1. ordered Hg0.5Cd0.5S (space group P3m1): rev-vdW-DF2 elastic constant C44 11.41 GPa, Poisson's ratio (Hill average) 0.382, longitudinal speed of sound in a polycrystal 3.501 km/s, transverse speed of sound in a polycrystal 1.528 km/s, elastic Debye temperature 172.8 K
2. ordered Hg0.75Zn0.25S0.5Se0.5 (space group P3m1): Stillinger-Weber (force field) elastic constant C44 21.72 GPa, Poisson's ratio (Hill average) 0.336, longitudinal speed of sound in a polycrystal 3.635 km/s, transverse speed of sound in a polycrystal 1.806 km/s, elastic Debye temperature 206.0 K
3. ordered Ge0.7Si0.3 (space group R3m): GFN1-xTB (tight binding) elastic constant C44 33.62 GPa, Poisson's ratio (Hill average) 0.283, Vickers hardness (empirical estimate) 5.624 GPa, longitudinal speed of sound in a polycrystal 5.431 km/s, transverse speed of sound in a polycrystal 2.990 km/s, elastic Debye temperature 345.8 K
4. Co2PdNi (space group P-6m2): MACE-MPA-0 (machine-learned potential) elastic constant C44 84.78 GPa, Poisson's ratio (Hill average) 0.301, longitudinal speed of sound in a polycrystal 5.869 km/s, transverse speed of sound in a polycrystal 3.134 km/s, elastic Debye temperature 451.8 K
5. In2GaN3 (space group P3m1): GFN1-xTB (tight binding) elastic constant C44 32.38 GPa, Poisson's ratio (Hill average) 0.314, Vickers hardness (empirical estimate) 5.311 GPa, longitudinal speed of sound in a polycrystal 4.644 km/s, transverse speed of sound in a polycrystal 2.416 km/s, elastic Debye temperature 321.6 K
6. InSbSe2Te (space group R3m): LDA elastic constant C44 14.86 GPa, Poisson's ratio (Hill average) 0.301
7. Cs5RbF6 (space group P-3m1): SevenNet-0 (machine-learned potential) elastic constant C44 11.66 GPa
8. ordered Sc0.5Al0.5N (space group R-3m), with the lattice vectors of InAlN2: PET-OMAD-S (machine-learned potential) elastic constant C44 92.57 GPa, Poisson's ratio (Hill average) 0.218, longitudinal speed of sound in a polycrystal 8.935 km/s, transverse speed of sound in a polycrystal 5.363 km/s, elastic Debye temperature 809.7 K
9. Ge3S2Se (space group P-3m1): PBEsol elastic constant C44 73.84 GPa, Poisson's ratio (Hill average) 0.202, longitudinal speed of sound in a polycrystal 5.250 km/s, transverse speed of sound in a polycrystal 3.209 km/s, elastic Debye temperature 389.8 K
10. CdSn2SSe2 (space group P3m1): r²SCAN+rVV10 elastic constant C44 29.55 GPa, Poisson's ratio (Hill average) 0.317, longitudinal speed of sound in a polycrystal 3.926 km/s, transverse speed of sound in a polycrystal 2.031 km/s, elastic Debye temperature 232.8 K
11. WAg3 (space group I4/mmm): EAM (force field) (remark: doubtful: it relaxed to a cell whose proportions differ from the given one's by over 8%) elastic constant C44 60.98 GPa, Poisson's ratio (Hill average) 0.360, longitudinal speed of sound in a polycrystal 3.809 km/s, transverse speed of sound in a polycrystal 1.782 km/s, elastic Debye temperature 231.2 K
12. ordered In0.5Ga0.5AlS3 (space group R3): MACE-MPA-0 (machine-learned potential) elastic constant C44 26.30 GPa, Poisson's ratio (Hill average) 0.328, longitudinal speed of sound in a polycrystal 5.894 km/s, transverse speed of sound in a polycrystal 2.983 km/s, elastic Debye temperature 373.1 K
13. InGaAlSb3 (space group P3m1): PBEsol elastic constant C44 20.12 GPa, Poisson's ratio (Hill average) 0.282, Vickers hardness (empirical estimate) 3.715 GPa, longitudinal speed of sound in a polycrystal 3.958 km/s, transverse speed of sound in a polycrystal 2.180 km/s, elastic Debye temperature 230.7 K
14. CsScPBr (space group R3m): MACE-MPA-0 (machine-learned potential) elastic constant C44 15.05 GPa, Poisson's ratio (Hill average) 0.293, longitudinal speed of sound in a polycrystal 3.663 km/s, transverse speed of sound in a polycrystal 1.982 km/s, elastic Debye temperature 209.9 K
15. niobium nitride (NbN) (space group Fm-3m): PBEsol elastic constant C44 80.72 GPa [measured: C44 = 117 GPa (295 K, neutron scattering)]
16. rock-salt HfN (space group Fm-3m): PBE elastic constant C44 118.8 GPa, Poisson's ratio (Hill average) 0.256, longitudinal speed of sound in a polycrystal 5.932 km/s, transverse speed of sound in a polycrystal 3.397 km/s, elastic Debye temperature 494.7 K [measured: C44 = 150 GPa (295 K, neutron scattering), Poisson's ratio = 0.25 (cubic), Debye temperature = 421 K (B1, calorimetric, computed per mole of metal atoms, not per mole of all atoms, low-temperature specific heat)]